{"compound": "HoOF (holmium oxyfluoride)", "space_group": "#186", "expt.": "HoOF (R-3m): formation enthalpy = -1220 kJ/mol, or -4.21 eV/atom (powder, 298 K, oxide melt drop solution calorimetry)", "method": "r2SCAN+rVV10", "ΔH_f [eV/atom]": -4.13}
{"compound": "lithium cobalt hydride LiCo₂H₂", "space_group": "#164", "method": "r²SCAN", "ΔH_f [eV/atom]": -0.10}
{"compound": "As2 Ge1 Mn3 Zn3", "space_group": "#38", "method": "r²SCAN", "ΔH_f [eV/atom]": -0.05}
{"compound": "CoO", "space_group": "P42/mmc", "expt.": "CoO (Fm-3m): formation enthalpy = -237.9 kJ/mol", "method": "r2SCAN+U", "ΔH_f [eV/atom]": -1.03}
{"compound": "H3 I1 N1", "space_group": "#166", "method": "r2SCAN+D4", "ΔH_f [eV/atom]": -0.29}
{"compound": "MgF2", "space_group": "C2/m", "expt.": "MgF2 (P42/mnm): formation enthalpy = -264.9 kcal/mol (298 K)", "method": "HSE06", "ΔH_f [eV/atom]": -3.63}
{"compound": "zircon dysprosium vanadate", "method": "r²SCAN", "ΔH_f [eV/atom]": -3.32}
{"compound": "Cl1 O1 Rh1", "space_group": "#59", "method": "optB86b-vdW", "ΔH_f [eV/atom]": -0.76}
{"compound": "rubidium rhenium nitride Rb₂ReN₃", "space_group": "#63", "method": "PBE", "ΔH_f [eV/atom]": -0.30}
{"compound": "barium mercury oxide BaHgO₂", "space_group": "#162", "method": "HSEsol", "ΔH_f [eV/atom]": -1.62}
{"compound": "TlLaMg2O5", "space_group": "Cmcm", "method": "r²SCAN", "ΔH_f [eV/atom]": -2.47}
{"compound": "MnOCl₂·2H₂O", "space_group": "#12", "method": "r2SCAN+rVV10", "ΔH_f [eV/atom]": -1.21}
{"compound": "actinium manganese arsenide AcMn₂As₂", "space_group": "#139", "method": "r²SCAN", "ΔH_f [eV/atom]": -0.94}
{"compound": "Mn1 Na2 O6 Te1", "space_group": "#163", "method": "PBE", "ΔH_f [eV/atom]": -1.54}
{"compound": "Br4 In1 O1 Ta1", "space_group": "#75", "method": "r²SCAN", "ΔH_f [eV/atom]": -1.38}
{"compound": "Ba2 Cu2 Eu2 O11 Ti2", "space_group": "#123", "method": "r²SCAN", "ΔH_f [eV/atom]": -2.77}
{"compound": "uranium nickel antimonide U₃Ni₃Sb₄", "space_group": "#220", "method": "PBE", "ΔH_f [eV/atom]": -0.44}
{"compound": "Y₂Cu₃Zn₁₄ intermetallic", "space_group": "#166", "system": "spin polarization neglected", "method": "r²SCAN", "ΔH_f [eV/atom]": -0.30}
{"compound": "Y₁₁Ni₆Cd₂ intermetallic", "space_group": "#8", "method": "r²SCAN", "ΔH_f [eV/atom]": -0.28}
{"compound": "nickel manganese fluoride Ni₂MnF₆", "space_group": "#136", "method": "PBEsol", "ΔH_f [eV/atom]": -1.84}
{"compound": "FeS (iron(II) sulfide)", "space_group": "#155", "expt.": "FeS (troilite, P-62c): formation enthalpy = -100 kJ/mol, or -0.5182 eV/atom (298.15 K)", "method": "r²SCAN", "ΔH_f [eV/atom]": -0.51}
{"compound": "Cu1 Ga1 Ge1 S4", "space_group": "#82", "method": "HSEsol", "ΔH_f [eV/atom]": -0.60}
{"compound": "silver yttrium sulfide AgYS₂", "space_group": "#166", "method": "r²SCAN", "ΔH_f [eV/atom]": -1.53}
{"compound": "CeEuPt₂ intermetallic", "space_group": "#225", "method": "PBE", "ΔH_f [eV/atom]": -0.95}
{"compound": "Co1 O5 P1 Rh1", "space_group": "#15", "method": "r²SCAN", "ΔH_f [eV/atom]": -1.61}
{"compound": "barium thorium hafnium oxide Ba₂ThHfO₆", "space_group": "#12", "method": "r²SCAN", "ΔH_f [eV/atom]": -3.62}
{"compound": "Ag1 O3 Se1", "space_group": "#62", "method": "r²SCAN", "ΔH_f [eV/atom]": -0.56}
{"compound": "MgMnSi₂O₆ clinopyroxene", "space_group": "#14", "method": "r2SCAN+U", "ΔH_f [eV/atom]": -2.94}
{"compound": "MgH(BH4)", "space_group": "Pbcm", "method": "r²SCAN", "ΔH_f [eV/atom]": -0.19}
{"compound": "F4 Nb1 O2 V1", "space_group": "#1", "method": "r2SCAN+rVV10", "ΔH_f [eV/atom]": -3.19}
{"compound": "cesium cadmium phosphide CsCd₄P₃", "space_group": "#123", "method": "HSEsol", "ΔH_f [eV/atom]": -0.24}
{"compound": "Ag₂PbO₂ (silver plumbite)", "space_group": "#15", "method": "r2SCAN+rVV10", "ΔH_f [eV/atom]": -0.65}